DFT results

[r2SCAN+D3(BJ)] InSeS [#14], Hg atom occupying an In lattice site (Hg_In), substituted fraction x = 1/8: substitution energy = 2.18 eV
[SCAN+rVV10] NiAs-type TiS, Cl atom occupying a S lattice site (Cl_S), substituted fraction x = 1/18: electronic DOS in a window of about ±0.4 eV centered on the Fermi energy = 0.605 states/eV per atom
[r2SCAN+rVV10] ordered Ta0.75Nb0.25P [#25], neutral vacant P site (Va_P) (site 3 of 4), supercell of 32 atoms: electronic DOS in a window of about ±0.4 eV centered on the Fermi energy = 0.272 states/eV per atom
[rev-vdW-DF2] Y4PtSe2S [#10]: electronic DOS in a window of about ±0.4 eV centered on the Fermi energy = 0.564 states/eV per atom
[DFT-r2SCAN] ZrRhGa [Amm2]: a = 3.069 Å, b-axis lattice constant = 4.359 Å, c = 7.555 Å, density = 8.671 g/cm3, nearest-neighbor distance averaged over all atoms = 2.660 Å, Ga–neighbour distance averaged over the 3 closest atoms = 2.517 Å
[DFT-r2SCAN] Eu2GeSe4 [#4]: electronic DOS in a window of about ±0.4 eV centered on the Fermi energy = 1.798 states/eV per atom, spin polarization near the Fermi level = 96.27 %, largest single-site spin moment (m_max) = 6.921 Bohr magnetons [lab value: ordered moment = 6.92 μB (for Eu, 2.2 K, saturation magnetisation at 5.5 T)]
[DFT-HSE06] MgAg6Al [#123]: electronic DOS in a window of about ±0.4 eV centered on the Fermi energy = 0.243 states/eV per atom
[DFT-PBEsol] Ti3W3Al2 [#155], Cr atom occupying a W lattice site (Cr_W), substituted fraction x = 1/12: electronic DOS in a window of about ±0.4 eV centered on the Fermi energy = 1.070 states/eV per atom
[DFT-PBEsol] MgRh2Pt [#123], neutral vacant Pt site (Va_Pt), 32 atoms per supercell, pure elements as reference: defect formation enthalpy ΔHf = 2.67 eV
[DFT-PBEsol] Rh4NiPt3Ge4 [#215]: electronic DOS in a window of about ±0.4 eV centered on the Fermi energy = 0.405 states/eV per atom, frequency of the highest optical mode at Γ in the computed cell = 279.1 cm^-1, ΔH_mix relative to RhPtGe (F-43m) and RhNiGe (F-43m) = 8.105 meV/atom
[DFT (LDA)] La6As2P3S [#2]: electronic DOS in a window of about ±0.4 eV centered on the Fermi energy = 0.205 states/eV per atom
[DFT-PBEsol] Ni2AgIn2 [#164], (10-10)-oriented surface, 11.2 Å thin film: electronic DOS in a window of about ±0.2 eV centered on the Fermi energy = 0.589 states/eV per atom
[r2SCAN+D3(BJ)] SnZnTe2 [#186], two-dimensional crystal, 1L: cleavage energy = 0.30 J/m^2
[DFT-r2SCAN] BaPdZnSb2 [P4/nmm], (110) surface, 4.8 Å film (remark: doubtful): electronic DOS in a window of about ±0.2 eV centered on the Fermi energy = 0.681 states/eV per atom
[optPBE-vdW] CoNiB2 [#38]: electronic DOS in a window of about ±0.4 eV centered on the Fermi energy = 0.499 states/eV per atom, ΔH_mix relative to CoB (Cmcm) and NiB (Cmcm) = 4.484 meV/atom
[DFT-HSE06] KLiCu2Cl4 [I222], (100) surface, 12.7 Å film: nearest-neighbor distance averaged over all atoms = 2.289 Å, height difference between the highest and lowest nuclei in the film = 13.33 Å, minimum atomic pair distance r_min = 2.101 Å